Calculated properties

Formula  Space group  Case  Functional  Remark  Result  expt.
Cs₅TlCl₆  C2/m  -  r2SCAN+rVV10  -  root-mean-square displacement of Cs along one axis at 298 K 0.194 Å; root-mean-square displacement of Tl along one axis at 298 K 0.196 Å; root-mean-square displacement of Cl along one axis at 298 K 0.206 Å  -
pyrophanite (MnTiO₃)  R3̄  -  r2SCAN+U  -  constant-volume specific heat (Cv, 298 K) 0.635 J/g·K  -
K2ZnSiSe4  Fddd  -  r2SCAN+rVV10  -  constant-volume specific heat (Cv, 298 K) 0.384 J/g·K  -
Sr₂SnO₂S₂  C2/m  -  r2SCAN  without LO-TO splitting  highest optical phonon frequency at Γ 609 cm^-1  -
Sb₄Te₃Se₃  Cm  electrons in the conduction band  HSE06 + spin-orbit coupling  -  maximum S²σ/τ at 300 K 2.6 ×10¹⁰ W/(m K² s); maximum S²σ/τ at 600 K 15 ×10¹⁰ W/(m K² s); maximum S²σ/τ at 900 K 33 ×10¹⁰ W/(m K² s)  -
BaSn(BO3)2  R-3  holes  HSE06 + spin-orbit coupling  The holes are so heavy that they may hop rather than move in bands, which the calculation assumes  thermopower S with 1e+18 carriers/cm³ at 300 K 801 μV K⁻¹; thermopower S with 1e+19 carriers/cm³ at 300 K 602 μV K⁻¹; thermopower S with 1e+20 carriers/cm³ at 300 K 404 μV K⁻¹; thermopower S with 1e+21 carriers/cm³ at 300 K 207 μV K⁻¹  -
marcasite-type RuTe2  Pnnm  at 600 K  r2SCAN  -  κL along a in a single 100 nm grain 7.5 W/m-K; κL along b in a single 100 nm grain 6.8 W/m-K; c-axis κph within one 100 nm crystallite 9.0 W/m-K  -
PbAs₂O₆  P3̄1m  -  r2SCAN  -  high-frequency dielectric constant 4.12; ionic contribution to the dielectric constant 14.4; RI 2.03; optical anisotropy Δn 0.001; sub-bandgap reflectance 0.115; electronic polarizability αe 13.9 Å³ per formula unit  refractive index 2.2 (at 589 nm)
Nb₂AlC MAX phase  -  -  r2SCAN  -  average on-site harmonic force constant for niobium 280 N/m; average on-site harmonic force constant for aluminum 104 N/m; average on-site harmonic force constant for carbon 261 N/m  -
Y2Ru  I4/mcm  -  r2SCAN  -  Tc assuming an effective Coulomb repulsion μ* of 0.10 0.33 K; Tc assuming an effective Coulomb repulsion μ* of 0.16 0.00 K  -
MgFeGe₂O₆  C2/c  at 600 kelvin  r2SCAN+U  -  wavenumber below which vibrational modes carry 50% of the heat current 70 cm^-1; wavenumber below which vibrational modes carry 90% of the heat current 201 cm^-1  -
AgAlGeSe₄  I4̄  -  r2SCAN+rVV10  -  formation energy relative to the convex hull 0.0 meV atom⁻¹; atomization energy per atom 3.66 eV per atom; density 5.00 g/cm³  -
MnP-type ZrTe  -  -  r2SCAN  -  intraband plasma frequency Ωp 2.0 eV; rms Fermi velocity 0.31 ×10⁶ m/s; logarithmic average phonon frequency ω_log 14 meV; Allen–Dynes root-mean-square phonon frequency ω2 17 meV; λ⟨ω²⟩ 82 meV²; energy below which phonons contribute 50% of the EPC constant λ 15 meV  -
Sr3(BO3)As  P63/mmc  -  r2SCAN  -  distance between the nearest boron and oxygen atoms 1.38 Å; distance between the nearest strontium and oxygen atoms 2.53 Å; distance between the nearest strontium and arsenic atoms 3.25 Å  -
Zr3Fe2Si3  Cmcm  -  r2SCAN  without LO-TO splitting  highest optical phonon frequency at Γ 408 cm^-1  -
HgZnTe2  Pmn21  electrons  r2SCAN + spin-orbit coupling  The undoped crystal's own electrons and holes change the coefficient by 10 μV/K or more up to 10¹⁸ per cm³ at 900 K, and the second set's often at heavier doping and lower temperature too. Those values hang on the gap, and on giving electrons and holes the same relaxation time. r2SCAN usually makes a gap too narrow. HSE06 gives these bands a gap of 0.69 eV  maximum S²σ/τ at 900 K for abs(S) ≥ 100 μV/K 4.1 ×10¹⁰ W/(m K² s)  -
TlHP2O7  P21/c  -  r2SCAN  -  rms displacement u_rms of Tl along [100] at T = 298 K 0.100 Å; rms displacement of Tl along the b axis at 298 K 0.082 Å; rms displacement of Tl along c at 298 K 0.098 Å; rms displacement u_rms of H along [100] at T = 298 K 0.215 Å; rms displacement of H along the b axis at 298 K 0.169 Å; rms displacement of H along c at 298 K 0.260 Å  -
Li₂MgPb  Fm3̄m  electrons in the conduction band  HSE06 + spin-orbit coupling  -  thermopower S with 1e+18 carriers/cm³ at 300 K 2 μV K⁻¹; thermopower S with 1e+19 carriers/cm³ at 300 K 2 μV K⁻¹; thermopower S with 1e+20 carriers/cm³ at 300 K 2 μV K⁻¹; thermopower S with 1e+21 carriers/cm³ at 300 K 1 μV K⁻¹  -
YRhTe  F-43m  -  r2SCAN  -  root-mean-square displacement of Y along one axis at 298 K 0.074 Å; root-mean-square displacement of Rh along one axis at 298 K 0.083 Å; root-mean-square displacement of Te along one axis at 298 K 0.073 Å  -
Sr2La2O5  Cmce  -  r2SCAN  -  maximum phonon frequency 553 cm^-1; highest LO phonon frequency at Γ 553 cm^-1; average phonon frequency ⟨ω⟩ 233 cm^-1; first-moment Debye temperature 447 K; widest gap in the phonon density of states 0 cm^-1; ZPE 43.4 meV atom⁻¹  -
Zn2Si2AsP3  C2  -  r2SCAN  signs depend on the cell's orientation  e34 coefficient 0.03 C/m²; e36 coefficient 0.00 C/m²  -
InF₃  R3̄c  -  r2SCAN  -  dominant Raman mode frequency 227 cm^-1; percent area of the most intense Raman band 90; absolute Raman scattering efficiency of the strongest line 60 ×10⁻⁹ per cm per sr; differential Raman cross section per unit volume summed over all lines 67 ×10⁻⁹ per cm per sr; isotropic average of the electronic dielectric tensor 2.23  -
Ba2MgAs2  Cmc21  -  r2SCAN + spin-orbit coupling  The undoped crystal's own electrons and holes change the coefficient by 10 μV/K or more up to 10¹⁸ per cm³ at 900 K, and the second set's often at heavier doping and lower temperature too. Those values hang on the gap, and on giving electrons and holes the same relaxation time. r2SCAN usually makes a gap too narrow. HSE06 gives these bands a gap of 1.40 eV  intrinsic a-axis thermopower at 600 K -355 μV K⁻¹; intrinsic a-axis thermopower at 900 K -313 μV K⁻¹; Sb (undoped, 600 K) -174 μV K⁻¹; Sb (undoped, 900 K) -127 μV K⁻¹; intrinsic Seebeck coefficient along the c axis at 600 K -338 μV K⁻¹; intrinsic Seebeck coefficient along the c axis at 900 K -326 μV K⁻¹  -
KCr(SO4)2  P-3  -  r2SCAN+U  -  net magnetic moment μ 0.25 μB/atom  saturation moment per atom 0.25 μB (powder, 1.8 K, magnetisation against field)